Computed values

- CaZrNi4Ge4 (space group C2/m): PET-OMat-S (machine-learned potential) (remark: without LO-TO splitting) top zone-centre optical mode 283 cm⁻¹
- ZnCo2S4 (space group Fd-3m), -1.2% biaxial strain in the (110) plane: DFT (PBEsol) computed E_g^dir 0.596 eV
- Sr2ZrSnO6 (space group P4/mcc): r2SCAN meta-GGA atomic volume 13.6 Å3/atom
- ordered BaSn0.5Ge0.5S2, 2D sheet: HSE06@PBE (remark: doubtful) ionization energy 2.93 eV
- InTe, 2D sheet: DFT (PBE) CBM effective mass 0.34 mₑ
- ZrTiO4 (space group P-4m2), at 5 GPa: DFT-LDA (remark: doubtful) hole conductivity effective mass (directional harmonic mean) 1.506 mₑ
- In4Al3P3As4 (space group R3m): DFT (PBEsol) atomic volume 24.7 Å3/atom
- CdSn3O4 (space group Cm): HSE06@PBE computed E_g^dir 1.634 eV
- Mg3Zn2O5 (space group R-3m): rigid-ion Morse (force field) modulus of rigidity (Hill average) 105.4 GPa, polycrystalline Young's modulus (Hill) 263.8 GPa, elastic stiffness constant C11 320.4 GPa, elastic stiffness constant C12 107.7 GPa, elastic stiffness constant C13 101.8 GPa, elastic stiffness constant C33 326.5 GPa
- PbAl2HfO6 (space group Imm2): DFT (PBEsol) computed E_g^dir 3.337 eV
- MgSnN2 (space group P3m1): r2SCAN meta-GGA (remark: doubtful: it includes the strain energy of another functional's geometry) E_f -0.37 eV per atom
- PbSi3C4 (space group P3m1), +1.5% [11-20] uniaxial strain: AM05 strain energy per atom 2.900 meV/atom, uniaxial tensile stress (negative in compression) 4.916 GPa
- Co2Mn (space group I4/mcm): DFT (PBEsol) ρ 8.887 g/cc, mean nearest-neighbour distance 2.199 Å, lattice constant a 5.525 Å, unit cell dimension c 4.231 Å, average distance from the Mn site to its 10 nearest neighbors 2.321 Å
- ordered PbS0.25Se0.25Te0.5 (space group C2/m), +0.75% [100] uniaxial strain: rev-vdW-DF2 (remark: doubtful) hole conductivity effective mass (directional harmonic mean) 0.130 mₑ
- MgScSe2I (space group I-4m2): optB86b-vdW (remark: without LO-TO splitting) top zone-centre optical mode 293 cm⁻¹
- ordered Ta0.25Nb0.75Se2 (space group P2/m), +0.75% [100] uniaxial strain: DFT-LDA electronic density of states near the Fermi level (within about 0.4 eV) 0.632 states/eV per atom
- H4ScNF4 (space group I4/mcm), under an applied pressure of 4 GPa: PBE+D3(BJ) (remark: doubtful) CBM effective mass 0.99 mₑ
- 2H-CuGaO2, -1.5% biaxial strain parallel to (0001): DFT (PBEsol) computed E_gap 0.98 eV; vs experiment: unstrained CuGaO2 (Pna21): band gap 1.47 eV (powder, diffuse reflectance absorption edge)
- ordered W0.5Mo0.5 (space group Cmme): r2SCAN meta-GGA atomic volume 15.8 Å3/atom
- Cs2PNO6 (space group Pm): HSE06@PBE computed E_g^dir 5.100 eV
- fcc Co: PBE+D2 computed E_gap 0.00 eV; vs experiment: band gap 0 eV (A1, metallic, no gap)
- hexagonal MoP, under an applied pressure of 10 GPa: DFT (PBE) lattice constant a 3.187 Å, unit cell dimension c 3.168 Å, ρ 7.565 g/cc, mean nearest-neighbour distance 2.428 Å, minimum first-shell distance around Mo 2.428 Å, distance from molybdenum to the furthest atom in its first coordination sphere 2.428 Å; vs experiment: MoP (hP2, P-6m2) at ambient pressure: a = 3.23 Å; MoP (hexagonal, P-6m2) at ambient pressure: density 7.34 g/cm³ (298 K)
- B2 TiCo, -1.5% [111] uniaxial strain: AM05 (remark: doubtful) atomic volume 12.5 Å3/atom
- Co2PCl (space group P3m1): DFT (PBEsol) ρ 5.450 g/cc, mean nearest-neighbour distance 2.178 Å, lattice constant a 3.006 Å, unit cell dimension c 7.173 Å, average distance from the Co site to its 4 nearest neighbors 2.215 Å
- TiSi3O8 (space group P3m1), uniaxially strained by +2.4% along [1-100], zero transverse strain: DFT (PBEsol) uniaxial tensile stress (negative in compression) 4.227 GPa
- ordered Sn0.125Si0.875C (space group P3m1), +6.75% shear, axes [11-20] and [0001]: DFT-LDA hole conductivity effective mass (directional harmonic mean) 0.619 mₑ
- ordered Mg0.5Hg0.5In2S4 (space group F-43m), +1.5% biaxial strain parallel to (110): MACE-MPA-0 (machine-learned potential) atomic volume 23.8 Å3/atom
- NaBiO3 (space group C2/m): SevenNet-0 (machine-learned potential) B_0 52 GPa
- LaSc2LuO6 (space group R3): DFT (PBEsol) atomic volume 12.8 Å3/atom
- LaAgO2 (space group R-3m), -2% [0001] uniaxial strain: DFT (PBEsol) strain averaged over the two transverse directions 0.682 %
- CoP4 (space group Immm), under an applied pressure of 3 GPa: DFT (PBEsol) atomic volume 13.7 Å3/atom
- MgPb3O4 (space group I4mm): DFT-LDA computed E_g^dir 2.194 eV